Simulation summary

Task: estimate the revPBE result for the neutral Vac_Mn defect in rutile-type manganese(II) fluoride (Mn-rich limit, 24-atom supercell) (remark: doubtful: it includes the strain energy of another functional's geometry).
Answer: ΔE_f 2.1 eV

Task: estimate the DFT-LDA result for the (010) surface of HfTiO4 (space group Pc) (14.7 Å film).
Answer: E_surf 1.4 J/m²

Task: estimate the PET-MAD-S 1.6 (machine-learned potential) result for Au substituting for Cd in CdHgSe2 (space group P3m1) (1 in 9).
Answer: substitution energy 2.2 eV

Task: estimate the HSE06@PBE result for a two-dimensional crystal of ordered SnS0.25Se0.5Te0.25 (space group No. 6) (1-layer).
Answer: calculated E_gap 1.2 eV

Q: What does GGA-PBEsol give for the (110) surface of CuSn4 (space group No. 68) (d_slab = 8.3 Å)?
A: The E_surf is 0.5 J/m².

Task: estimate the GLLB-SC result for a two-dimensional crystal of indium monotelluride (space group No. 194) (3L).
Answer: calculated smallest direct gap 1.355 eV
As measured, InTe (P63/mmc) has a band gap of 1.8 eV (film, 2 layers, scanning tunnelling spectroscopy).

Task: estimate the PET-OMAD-S (machine-learned potential) result for ScTiCN (space group No. 160).
Answer: average volume per atom 11 Å^3/atom

Q: What does GGA-PBE give for ordered Ga0.2Al0.8P0.8As0.2 (space group No. 8)?
A: The cell length a is 13.02 angstrom, the lattice constant b is 3.928 angstrom, the cell parameter along the c axis is 9.613 angstrom, the calculated density is 2.925 g/cm^3, the mean nearest-neighbour distance is 2.393 angstrom and the lattice parameter β (conventional cell) is 119.6 deg.

Q: What does MACE-MPA-0 (machine-learned potential) give for ordered Na0.5Li0.5TaO3 (space group No. 146)?
A: The average volume per atom is 13 Å^3/atom.

Task: estimate the MACE-MPA-0 (machine-learned potential) result for the (001) surface of MnGe (space group P213) (4.7 Å film).
Answer: E_surf 1.1 J/m²

Q: What does GGA-PBE give for the (11-20) surface of lithium bismuthate (space group No. 167) (d_slab = 10.9 Å)?
A: The ionization energy is 7.3 eV.

Q: What does GGA-PBEsol give for the (100) surface of Hf2CSi (space group No. 31) (d_slab = 6.4 Å)?
A: The E_surf is 2.3 J/m².

Q: What does PET-OMat-S (machine-learned potential) give for CrMoN2 (space group P63/mmc)?
A: The average volume per atom is 9 Å^3/atom.

Task: estimate the optB86b-vdW result for CaZn2Sb2 (space group No. 164).
Answer: electronic DOS in a window of about ±0.2 eV centered on the Fermi energy 0.045 states/eV per atom

Q: What does RPBE give for the (100) surface of TiCoSi (space group No. 62) (d_slab = 12.2 Å)?
A: The calculated E_gap is 0.0 eV.

Q: What does GGA-PBE give for a neutral Zn vacancy in wurtzite ZnS (space group P63mc) (under -1% of biaxial strain in the (0001) plane, 36-atom cell, Zn-rich)?
A: The ΔE_f is 4.0 eV.

Task: estimate the r²SCAN result for a two-dimensional crystal of TaMoSeS3 (remark: doubtful).
Answer: vacuum work function 6.0 eV

Task: estimate the r²SCAN+D3(BJ) result for the Cd_Ga defect in ScCu2GaO4 (space group No. 164) (1/4 substitution).
Answer: substitution energy 2.5 eV

Q: What does GGA-PBE give for ordered AlP0.2As0.6Sb0.2 (space group No. 44)?
A: The average volume per atom is 24 Å^3/atom.

Q: What does vdW-DF2 give for the (0001) surface of C40 TaSi2 (space group P6422) (10.9 Å film)?
A: The electronic DOS in a window of about ±0.2 eV centered on the Fermi energy is 0.726 states/eV per atom.

Task: estimate the HSE result for the P_Se defect (5-fold site) in ThMnSe3 (space group No. 63) (x_P = 16.7%) (remark: not the ground state).
Answer: total spin moment m_s of the cell 7 μB and highest spin moment of any atom 4.228 μB

Q: What does GGA-PBEsol give for ordered W0.75Mo0.25O3 (space group No. 8)?
A: The formation energy from the elements is -2.2 eV atom⁻¹.

Q: What does DFT-LDA give for the Sb_S defect (site 2 of 2) in ordered InSe0.5S0.5 (space group No. 6) (1/8 substitution) (remark: doubtful: it includes the strain energy of another functional's geometry)?
A: The substitution energy is 1.9 eV.

Q: What does GGA-PBE give for the (11-20) surface of GaAlAs2 (space group P3m1) (10.0 Å film)?
A: The ionization energy is 5.2 eV.